Simulation summary

TaSr5SbN4 (P4/nmm, #129) was studied in r2SCAN+rVV10, where its volume equals 23.1 Å³ per atom.
Hf9C4N6 (P-1, #2) was studied in DFT-r2SCAN, where its volume equals 12.5 Å³ per atom.
Within r2SCANh, tetragonal double perovskite WCaSr2O6 is found to have a volume of 13.8 Å³ per atom. In the lab, WCaSr2O6 (P21/c) shows a volume of 13.84 Å³/atom (293 K, diffraction).
Within DFT-r2SCAN, Nb3Zr2Si4 (P21/c, #14) is found to have a volume of 16.7 Å³ per atom.
InRuHf (I4mm, #107) was studied in DFT-r2SCAN, where its volume equals 19.7 Å³ per atom.
Within DFT-r2SCAN, SrAl3 (Cmcm) is found to have a volume of 24.1 Å³ per atom.
Within DFT-r2SCAN, CsZr3Ta6N12 (P31m) (no spin) is found to have a volume of 14.8 Å³ per atom.
AlZnNbGe (I-4m2, #119) was studied in DFT-PBEsol, where its volume equals 15.4 Å³ per atom.
Within DFT-r2SCAN, GaIr2Ge2 (P-4c2, #116) is found to have a volume of 15.8 Å³ per atom.
RaGeSi5N8 (Cm) was studied in DFT-HSE06, where its volume equals 12.4 Å³ per atom.
Within DFT-r2SCAN, MoNbSb (P4/nmm, #129) is found to have a volume of 20.2 Å³ per atom.
TiIn3Mn3SbO12 (P213, #198) was studied in r2SCAN+U, where its volume equals 12.3 Å³ per atom.
NiCs2Te2 (Cmmm, #65) was studied in r2SCAN+rVV10, where its volume equals 35.3 Å³ per atom.
MoSc2O6 (P321, #150) was studied in DFT-r2SCAN, where its volume equals 11.6 Å³ per atom.
Ta3Sn3Al4S20 (P1, #1) was studied in DFT-r2SCAN, where its volume equals 22.9 Å³ per atom.
In15GdTe8Se16 (Cm, #8) was studied in r2SCAN+rVV10, where its volume equals 34.1 Å³ per atom.